La2GaInO6 [P4/mmm]; LDA; volume: 12 Å³/atom
PbCuPF [P4/mmm]; PBEsol; heat of formation: -0.5 eV per atom
Au8S [F-43m], P = 2 GPa; PBEsol; volume: 19 Å³/atom
CoNiCu [C2], biaxial ε_∥ = -4.5%, (010) plane; PBE; magnetic moment per atom: 0.7 μB per atom
Cd2MnS2Se [P3m1], fixed Cd2ZnS2Se cell; LDA; highest spin magnetic moment among all atomic sites: 4.575 μ_B
YVCoAg [Amm2]; PBE; ρ_calc: 6.550 g/cm³; mean nearest-neighbour distance: 2.485 angstrom; lattice constant a: 4.491 angstrom; b: 3.249 angstrom; lattice constant c: 10.66 angstrom; mean Ag-site bond distance (CN = 11): 2.880 angstrom
Ti2CO2 [I-4m2]; B3LYP; calculated lowest direct bandgap: 2.465 eV
SrBaRu2O6 [Fm-3m], -3% biaxial strain in the (001) plane; PBE; D(E) averaged from about 0.2 eV below to about 0.2 eV above E_F: 0.707 states/eV per atom; near-E_F spin polarization: 12.18 %; strain energy per atom: 25.48 meV/atom; direction-averaged in-plane stress σ_ip (positive for tension): -8.825 GPa
Pt3Pd3Sb2 [I-4m2]; PBEsol; volume: 16 Å³/atom
CdI2-type hafnium(IV) sulfide, biaxial ε_∥ = +3%, (0001) plane; PBE+D3(BJ); harmonic average of the effective mass of holes over crystal directions: 0.677 m_0; strain energy per atom: 17.96 meV/atom; direction-averaged in-plane stress σ_ip (positive for tension): 4.554 GPa
ordered NbSe1.5Te0.5 [P3m1], biaxial ε_∥ = +1%, (0001) plane; PBE+D3(BJ); strain along the (0001) plane normal: -0.495 %
ordered W0.75Mo0.25Se2 [Imm2], biaxial ε_∥ = +1%, (001) plane; GFN1-xTB (tight binding); volume: 19 Å³/atom
rock-salt strontium monoxide [Fm-3m]; r2SCAN+D3(BJ); calculated lowest direct bandgap: 3.915 eV; vs experiment: smallest direct gap 5.79 eV (NaCl structure, 2 K, at X)
CrMnSi2 [P21], uniaxial [010] strain of +3%, laterally clamped; SevenNet-l3i5 (machine-learned potential); strain energy per atom: 8.511 meV/atom; longitudinal stress in uniaxial tension (+) or compression (−): 7.343 GPa
L12 SnPd3 [Pm-3m]; MACE-MPA-0 (machine-learned potential); volume: 17 Å³/atom; vs experiment: volume 15.61 Å³/atom (diffraction)
moissanite-6H (carborundum), input structure in space group P63mc; r2SCAN+D4 (remark: doubtful: it includes the strain energy of another functional's geometry); energy relative to the R3m phase: -0.79 meV/atom